Q: What does DFT-PBE give for ZB indium phosphide?
A: The incompressibility is 60 GPa.
Experimentally, it has a bulk modulus of 71 GPa (from measured elastic constants).

Task: estimate the rev-vdW-DF2 result for WTiP2I2 (P-6m2).
Answer: volume 24.3 Å3/atom

Task: estimate the SCAN result for Li4BN2Cl (P4/mmm).
Answer: calculated band gap 2.60 eV

Q: What does vdW-DF-C09 give for AuCu3In4 (P3m1) (remark: doubtful: it includes the strain energy of another functional's geometry)?
A: The E_form is 0.19 eV/atom.

Q: What does DFT (LDA) give for Sn2GeSiO8 (Pm) (remark: doubtful: it includes the strain energy of another functional's geometry)?
A: The E_form is -2.20 eV/atom.

Q: What does DFT-PBEsol give for YGaO3 (P63/mmc)?
A: The E_form is -2.84 eV/atom.

Q: What does PBE+U give for Ni2Pb3O8 (C2)?
A: The calculated band gap on the k-point mesh, which may exceed the true gap (0 if below 0.1 eV) is 0.00 eV.

Q: What does optB88-vdW give for Mg2Zn2S3Se (Amm2) (-2% biaxial strain in the (100) plane)?
A: The volume is 22.4 Å3/atom.

Q: What does DFT (LDA) give for NbSi3C2Ge2 (Amm2) (at 10 GPa)?
A: The density of states within about 0.2 eV of the Fermi energy is 0.322 states/eV per atom.

Task: estimate the DFT-r2SCAN result for MgCuP (Pnma) (remark: doubtful: it includes the strain energy of another functional's geometry).
Answer: E_form -0.51 eV/atom

Task: estimate the DFT (LDA) result for PrFe2GaBi (I4mm).
Answer: volumetric mass density 9.540 g/cm³, nearest-neighbor distance averaged over all atoms 2.520 angstrom, cell parameter a 4.130 angstrom, lattice constant c 10.84 angstrom and ⟨d_NN⟩ (Bi site, 4-fold coordination) 2.542 angstrom

Q: What does PBE+U give for åkermanite-type Ba2MnGe2O7?
A: The maximum local spin moment is 4.580 Bohr magnetons.

Q: What does DFT-PBEsol give for GaFeO3 (R32) (remark: not the ground state)?
A: The magnetic moment is 1.00 μB/atom.
Experiment gives GaFeO3 (orthorhombic Pc2_1n, Pna21) a saturation moment per atom of 0.09 μB (ceramic, 5 K, vibrating sample magnetometry).

Q: What does PET-OMat-S (machine-learned potential) give for RuTe2 (Pa-3) (+3% biaxial strain in the (001) plane)?
A: The lowest zone-centre optic mode frequency (negative when imaginary) is 87.02 cm-1.

Task: estimate the DFT-PBE result for Al3TaO7 (Cmmm).
Answer: m_h* (harmonic average over directions) 0.935 m0

Task: estimate the PET-OMat-S (machine-learned potential) result for wurtzite AlAs (P63mc) (on the lattice of GaAs).
Answer: incompressibility 65 GPa
Experimentally, unstrained AlAs (F-43m) has a bulk modulus of 74 GPa (X-ray diffraction in a diamond anvil cell).